DFT results

formula	symmetry	system	functional	remark	result	measured
BaPd3As2	P6/mmm	-	DFT (r2SCAN)	-	net spin moment 0.0 Bohr magnetons per atom	-
Ta2IrB2	Cmmm	no spin	DFT (PBE)	-	cell volume per atom 12 Å³ per atom	-
γ-MnS	P6<sub>3</sub>mc, hexagonal	-	DFT (r2SCAN)	-	current spin polarization along the optimal direction 0.0 %; maximal altermagnetic spin-splitting energy 0.00 eV; average altermagnetic (AM) splitting of opposite-spin bands 0.000 eV; energy of the lowest non-altermagnetic order relative to the lowest altermagnetic order -49.6 meV per magnetic atom	-
cubic Laves phase Ni<sub>2</sub>Ca	-	-	DFT (r2SCAN)	-	D<sub>calc</sub> 5.80 g cm⁻³; energy relative to competing phases -4 meV/atom; cohesive energy E<sub>c</sub> 3.92 eV atom⁻¹; D(E<sub>F</sub>) 0.74 per eV per atom	-
ScFeF<sub>6</sub>	R-3, rhombohedral	gap: HSE06, wavelength: 589, thickness: 500	an independent-particle absorption spectrum (r²SCAN+U, shifted to HSE06's gap)	-	theoretical offset of the absorption edge above E<sub>g</sub> 0.05 eV; spread of the absorption onset energy E<sub>onset</sub> between polarisations 0.01 eV; α(589 nm) 0.00 per μm; photovoltaic efficiency limit for an absorber thickness of 500 nm 0.0 %; n(589 nm) 1.52; Δn(589 nm) 0.005	-
Mn<sub>3</sub>KAsTe<sub>2</sub>	Immm, orthorhombic	-	DFT (r2SCAN)	-	maximum magnetic moment on an individual atom 4.06 Bohr magnetons; J<sub>s</sub> 0.00 T; energy change from FM to the most stable non-FM ordering -376 meV per magnetic atom	-
BaSm2PtO5	P4/mbm	-	DFT (PBE)	-	cell volume per atom 15 Å³ per atom	volume = 14.64 Å³/atom (diffraction)
Pd<sub>2</sub>NiTh<sub>3</sub>	Cmcm, orthorhombic	-	DFT (r2SCAN)	the magnetic order is undecided	maximum magnetic moment on an individual atom 0.06 Bohr magnetons; J<sub>s</sub> 0.04 T; absolute spin polarisation at the Fermi level 16 %; energy change from FM to the most stable non-FM ordering 1 meV per magnetic atom	-
Zn4N2ICl	P21	-	DFT (PBE)	-	enthalpy of formation -0.4 eV atom⁻¹	-
LuCsI<sub>2</sub>Cl<sub>2</sub>	Cmcm, orthorhombic	-	r²SCAN+rVV10	-	cell volume per atom 44 Å³ per atom	-
WOsB	Ima2	-	DFT (r2SCAN)	-	net spin moment 0.0 Bohr magnetons per atom	-
ordered In<sub>0.5</sub>Al<sub>1.5</sub>Te<sub>3</sub>	Cm, monoclinic	-	DFT (r2SCAN)	-	shear modulus 10 GPa; modulus of elasticity in tension 24 GPa	-
Cr<sub>2</sub>SrO<sub>4</sub>	Fd-3m, cubic	-	DFT (r2SCAN)	-	net spin moment 0.9 Bohr magnetons per atom	-
ScZrZn2	Fm-3m	-	DFT (PBE)	-	K<sub>0</sub> 90 GPa	-
CuMnCl4	I-4	-	DFT (r2SCAN)	-	enthalpy of formation -1.1 eV atom⁻¹	-
MoVFeO<sub>7</sub>	P-1, triclinic	-	r²SCAN+U	-	D<sub>calc</sub> 3.63 g cm⁻³	-
KBi2OF5	Cccm	-	DFT (PBE)	-	enthalpy of formation -2.3 eV atom⁻¹	-
Cs<sub>2</sub>GeIF<sub>5</sub>	P-6, hexagonal	-	r²SCANh	-	cell volume per atom 28 Å³ per atom	-
Y2SnC6	P-3m1	-	r²SCAN+rVV10	-	D<sub>calc</sub> 4.79 g cm⁻³; cohesive energy E<sub>c</sub> 6.76 eV atom⁻¹; D(E<sub>F</sub>) 0.159 per eV per atom	-
zinc-blende CoO	-	-	r²SCAN+rVV10	-	maximum magnetic moment on an individual atom 2.27 Bohr magnetons; J<sub>s</sub> 0.00 T; energy change from FM to the most stable non-FM ordering -148 meV per magnetic atom	CoO (NaCl type, Fm-3m): ordered moment = 3.8 μB (for Co, extrapolated to 0 K)
CeV2O7	Cmc21	-	r²SCAN+U	-	net spin moment 0.0 Bohr magnetons per atom	-
TlCa<sub>3</sub>As	Cmmm, orthorhombic	-	DFT (r2SCAN)	-	D<sub>calc</sub> 4.66 g cm⁻³; energy relative to competing phases 81 meV/atom; cohesive energy E<sub>c</sub> 3.09 eV atom⁻¹; D(E<sub>F</sub>) 0.35 per eV per atom	-
AgAuF8	R-3	-	DFT (PBE)	-	D<sub>calc</sub> 5.43 g cm⁻³; energy relative to competing phases 66 meV/atom; cohesive energy E<sub>c</sub> 2.33 eV atom⁻¹	-
PtBr<sub>2</sub>	C2/m, monoclinic	-	hybrid DFT (HSE06)	-	theoretical energy band gap 2.0 eV	-
MnNi<sub>2</sub>Tl<sub>3</sub>Cl<sub>9</sub>	Cmmm, orthorhombic	-	r²SCAN+U+rVV10	-	enthalpy of formation -1.2 eV atom⁻¹	-
TiCuNaS<sub>3</sub>	Pnma, orthorhombic	-	DFT (r2SCAN)	-	cell volume per atom 19 Å³ per atom	-
ReFeO<sub>5</sub>	Cmc2<sub>1</sub>, orthorhombic	-	r²SCAN+U	-	cell volume per atom 17 Å³ per atom	-
Au<sub>2</sub>Rb<sub>3</sub>I	P-3m1, trigonal	-	r²SCAN+rVV10	-	net spin moment 0.0 Bohr magnetons per atom	-
AlAuZr	F-43m, cubic	-	DFT (r2SCAN)	-	enthalpy of formation -0.7 eV atom⁻¹	-
BiLiS<sub>2</sub>	I4<sub>1</sub>/amd, tetragonal	-	hybrid DFT (HSE06)	-	theoretical energy band gap 1.1 eV	-
GeTe<sub>2</sub>O<sub>6</sub>	P2<sub>1</sub>/c, monoclinic	-	hybrid DFT (HSE06)	-	theoretical energy band gap 5.2 eV	-
Tc<sub>2</sub>CoNiO<sub>6</sub>	R-3, rhombohedral	-	r²SCAN+rVV10	-	D<sub>calc</sub> 6.54 g cm⁻³; cohesive energy E<sub>c</sub> 5.51 eV atom⁻¹	-